formula	space group	case	measured	method	remark	result
MnSe	R-3m	-	-	LDA	-	largest local spin magnetic moment μ_spin 4.417 Bohr magnetons
InGaN2	I-42d	neutral Kr interstitial, 32-atom cell	In0.5Ga0.5N (alloy, wurtzite, P63mc): band gap = 1.75 eV (film, 295 K, optical absorption)	r2SCAN	-	calculated largest energy gap near the Fermi level 0.562 eV; calculated HOMO-LUMO energy gap ΔEHL 0.000 eV
cubic K2CrF6	No. 225	-	-	PBE	-	total magnetic moment per atom 0.2 μ_B/atom
rock salt ZnO	No. 225	(110) slab, 13.8 Å thick	-	PBE+D3	doubtful: it includes the strain energy of another functional's geometry	E_surf 1.8 J/m²
Cu2Al3	No. 164	Hg-for-Al substitution (11-fold site), (0001)-oriented, in-plane biaxial strain of +1.6%, 1 of 27 sites doped	-	PBE	doubtful	substitution energy 0.4 eV
anatase-type ZrO2	No. 141	(110) slab, 4.2 Å thick	-	HSE06@PBE	-	IP 6.5 eV
LaNi2SnSi	I4mm	-	-	MACE-MPA-0 (machine-learned potential)	-	atomic volume 19 Å^3/atom
Ti3TaSi8	No. 8	neutral vacancy on the Si sublattice (site 1 of 6), periodic cell with 24 atoms	-	PBEsol	-	average outward breathing displacement of the defect's nearest neighbours -0.044 Å; largest displacement magnitude among host-lattice atoms 0.291 Å
InGaSe2	No. 156	-	-	r²SCAN+D3(BJ)	-	cell parameter a 3.880 Å; unit-cell edge length c 16.50 Å
Cu3AgIn4S8	C2	-	-	PBEsol	-	atomic volume 22 Å^3/atom
SnO2	No. 154	(0001) slab, 8.3 Å thick	SnO2 (rutile, P42/mnm): ionisation energy = 8.5 eV	PBE+D3	-	IP 7.3 eV
VO2	-	(100)-oriented slab, roughly 9 Å in thickness, outermost O sites occupied by S	-	r2SCAN	-	average DOS within approximately ±0.2 eV of the Fermi level 0.280 states/eV per atom; electron spin polarization in an energy window around EF 75.88 %; largest local spin magnetic moment μ_spin 1.137 Bohr magnetons
ScAlO3	No. 161	(11-20) slab, 10.1 Å thick	-	LDA	-	IP 7.0 eV
Ge3C	No. 10	-	-	r2SCAN	-	cell parameter a 6.009 Å; b 3.615 Å; unit-cell edge length c 6.459 Å; conventional unit-cell parameter β 90.59 °
face-centered cubic Ag	-	-	volume = 17.05 Å³/atom (293 K, diffraction)	PBE	-	atomic volume 18 Å^3/atom
CdHgZnTe3	No. 8	(010) slab, 6.9 Å thick	-	GLLB-SC	-	calculated lowest direct band-gap energy E_dir 2.114 eV
MoSTe	No. 186	-	-	PBE+D3(BJ)	-	calculated lowest direct band-gap energy E_dir 1.299 eV
K3SbS4	No. 217	-	-	SevenNet-l3i5 (machine-learned potential)	-	enthalpy of formation -0.9 eV atom⁻¹
Nb2Br7Cl	No. 8	-	-	vdW-DF-cx	doubtful	orientationally averaged effective hole mass (harmonic average) 4.891 m_0
TiAl2	-	(001) film, about 12 Å thick, with Ge for the outermost Al	-	PBEsol	-	Fermi-level density of states 0.562 states/eV per atom
Heusler VMn2Al	-	(110) slab, 6.1 Å thick	-	r2SCAN	doubtful	average DOS within approximately ±0.2 eV of the Fermi level 0.535 states/eV per atom; electron spin polarization in an energy window around EF -31.57 %; largest local spin magnetic moment μ_spin 3.724 Bohr magnetons
HfGeSi4N8	No. 6	neutral antisite Ge on the Si sublattice (site 2 of 4), periodic cell with 42 atoms	-	PBEsol	-	average outward breathing displacement of the defect's nearest neighbours 0.086 Å; largest displacement magnitude among host-lattice atoms 0.114 Å
C54 TiSi2	Fddd	-	volume = 14.14 Å³/atom (diffraction)	LDA	-	atomic volume 14 Å^3/atom
body-centered cubic Mo	-	(001) slab, 6.3 Å thick	-	PW91	-	average DOS within approximately ±0.2 eV of the Fermi level 1.244 states/eV per atom
4H-Ge	-	neutral Ge vacancy (site 2 of 2), vs. pure elements, 32 atoms/cell	-	GFN1-xTB (tight binding)	-	E_form 0.8 eV
NiAl2	No. 71	(001) slab, 12.0 Å thick	-	MACE-MPA-0 (machine-learned potential)	-	E_surf 1.3 J/m²
Ge3SiO8	Pmmm	Bi substituting for Ge (site 1 of 3), 1 in 9	-	HSE06	doubtful	total spin magnetic moment of the cell 0.000 Bohr magnetons; largest local spin magnetic moment μ_spin 0.000 Bohr magnetons
LiGaCl4	C2/m	sheet, 2 layers	-	LDA	-	IP 7.9 eV
ZrGeS3Se	No. 156	-	-	LDA	-	average DOS within approximately ±0.4 eV of the Fermi level 0.157 states/eV per atom
PtPdTe4	No. 14	(010) slab, 10.2 Å thick	-	LDA	doubtful: it includes the strain energy of another functional's geometry	E_surf 0.6 J/m²
Al6As2PSb3	No. 157	neutral antisite P on the Al sublattice (next to 1 As and 3 Sb), vs. pure elements, 36 atoms/cell	-	PBEsol	doubtful	E_form 1.7 eV
Al8PAs7	No. 8	-	-	HSE06@PBE	-	calculated bandgap 2.1 eV